Compound  Symmetry  Method  Remark  Volume [Å3/atom]  measured
ordered BaSe₀.₅Te₀.₅  P4/mmm  r²SCAN  -  40.6  -
VIrRhCo  P2/m  GGA-PBEsol  -  12.5  -
Au₇Zn₂Ga₂  Imm2  MACE-MPA-0 (machine-learned potential)  -  17.5  -
PbCdSn₂Se₃S  Cm  LDA  -  24.9  -
Sr₂ZnPBi  Cmc2₁  SevenNet-l3i5 (machine-learned potential)  -  29.4  -
In4Pb3GeTe4  Pm  r2SCAN+D3(BJ)  -  36.2  -
hexagonal ZrO  P-62m  GGA-PBEsol  -  12.6  ZrO (Fm-3m): volume = 12.33 Å³/atom (diffraction)
La2SnPbO2  P4mm  r²SCAN  -  23.9  -
Ti5Ni3Pd3Al  Imm2  r²SCAN  -  14.2  -
PtAl₃  Pnma  r2SCAN+rVV10  -  16.2  -
Ir₁₂Co₂Ru  I4/m  PET-OMat-S (machine-learned potential)  -  14.0  -
Pt₄Ag  C2/m  HSE  -  15.5  -
Ta3As  I-4  PET-MAD-S 1.6 (machine-learned potential)  -  17.1  Ta3As (C2/c): volume = 17.00 Å³/atom (diffraction)
AgCu₆  Immm  PET-OMat-S (machine-learned potential)  -  12.7  -
Pt₄AgCu₅  P4/mmm  PET-MAD-S 1.6 (machine-learned potential)  -  13.7  -
SnPb₃Se₂Te₂  Fmm2  PET-OMat-S (machine-learned potential)  -  33.0  -
Mg2Pd3Pb  C2/m  GGA-PBEsol  -  16.8  -
Fe₂Mn  P3̄m1  GGA-PBEsol  -  10.7  -
Li₄AgCu  Amm2  HSE  -  15.7  -
Nb₈V  C2/m  r²SCAN  -  17.5  -
V₅Cr₄  I4/mmm  r²SCAN  -  12.3  -
ZrTiPdIn  P4mm  GGA-PBEsol  -  18.1  -
Ba3CaAu2O4Cl2  Pm  TM  -  23.8  -
KCO  I4/mmm  GGA-PBEsol  -  15.9  -
TiW₂NbO₈  Imm2  r²SCAN  -  11.2  -
Hf₂C  R3̄m  PET-OMAD-S (machine-learned potential)  -  16.2  -
WS₂O  P6/mmm  GGA-PBEsol  -  22.6  -
CoPd₃  R3̄m  GGA-PBEsol  -  13.7  -
Hf₅Zr₃N₈O₄  Imm2  MACE-MPA-0+D3(BJ) (machine-learned potential)  -  17.5  -
CdHg2Se3  Cc  r²SCAN  -  29.4  -
Fe2Pd8Al  C2/m  PET-OMat-S (machine-learned potential)  -  14.7  -
TiAlIr₂Co₈  P4̄m2  r²SCAN  doubtful  12.1  -